Calculated properties

* HfW3C2As2 (P3m1): MACE-MPA-0 (machine-learned potential) (remark: without LO-TO splitting) top zone-centre optical mode 440 cm⁻¹
* Ga5C3N (P63mc): PBEsol (remark: without LO-TO splitting) top zone-centre optical mode 694 cm⁻¹
* Fe2CoGe (P4/mmm): BEEF-vdW (remark: without LO-TO splitting) top zone-centre optical mode 282 cm⁻¹
* W2Nb2CN3 (Amm2): MACE-MPA-0 (machine-learned potential) (remark: without LO-TO splitting) top zone-centre optical mode 484 cm⁻¹
* lonsdaleite germanium, [0001], [11-20] shear strain component = +3%: LDA (remark: without LO-TO splitting) top zone-centre optical mode 291 cm⁻¹; vs experiment: unstrained Ge (4-layer polytype, P63/mmc): highest zone-centre phonon 299 cm⁻¹ (powder, Raman)
* CaAu2Al (P6_3/mmc): PBEsol (remark: without LO-TO splitting) top zone-centre optical mode 265 cm⁻¹
* ordered In0.5Al0.5P0.5Sb0.5 (Pmm2), in the InGaPSb lattice: PBEsol (remark: without LO-TO splitting) top zone-centre optical mode 379 cm⁻¹
* 9R-zinc sulfide (R3m): SG4 (remark: without LO-TO splitting) top zone-centre optical mode 337 cm⁻¹; vs experiment: ZnS (F-43m): highest zone-centre phonon 276.9 cm⁻¹ (inelastic neutron scattering at room temperature)
* WRuIrCo (Pmmm): PBEsol (remark: without LO-TO splitting) top zone-centre optical mode 219 cm⁻¹
* ordered In0.75Al0.25Sb (Amm2): PBEsol (remark: without LO-TO splitting) top zone-centre optical mode 292 cm⁻¹
* CdSiN2 (R-3m): PBEsol (remark: without LO-TO splitting) top zone-centre optical mode 1203 cm⁻¹
* YScZnAg (F-43m): vdW-DF3-opt1 (remark: without LO-TO splitting) top zone-centre optical mode 178 cm⁻¹
* V5Pd (Cmmm): PET-MAD-S 1.6 (machine-learned potential) (remark: without LO-TO splitting) top zone-centre optical mode 269 cm⁻¹
* V4GaGeC2 (P-6m2): HSE06 (remark: without LO-TO splitting) top zone-centre optical mode 694 cm⁻¹
* antiferroelectric potassium cyanide: r2SCAN+D3(BJ) (remark: without LO-TO splitting) top zone-centre optical mode 2146 cm⁻¹
* Ag2AsS3 (Imm2), (100) in-plane biaxial strain of -1.5%: PBEsol (remark: without LO-TO splitting) top zone-centre optical mode 369 cm⁻¹
* ZnIn4Sb4S (R3m): PET-OMat-S (machine-learned potential) (remark: without LO-TO splitting) top zone-centre optical mode 274 cm⁻¹
* Cs2HfBr5I (I4mm), +1% axial strain in the [110] direction: PBEsol (remark: without LO-TO splitting) top zone-centre optical mode 195 cm⁻¹
* GdSnO (P4/nmm): PBEsol (remark: without LO-TO splitting) top zone-centre optical mode 488 cm⁻¹
* ZrSn2S4Se2 (Cm): PET-OMat-S+D3(BJ) (machine-learned potential) (remark: without LO-TO splitting) top zone-centre optical mode 319 cm⁻¹
* AgCa2GaTe4 (I-42m): MACE-MPA-0 (machine-learned potential) (remark: without LO-TO splitting) top zone-centre optical mode 179 cm⁻¹
* Ca2SeH2 (I4/mmm): PBEsol (remark: without LO-TO splitting) top zone-centre optical mode 1010 cm⁻¹
* Ti3Ru (Immm), (001) in-plane biaxial strain of -2%: PBEsol (remark: without LO-TO splitting) top zone-centre optical mode 309 cm⁻¹
* Hf2TiGeO8 (C222), in the Hf2SnGeO8 lattice: r2SCAN (remark: without LO-TO splitting) top zone-centre optical mode 810 cm⁻¹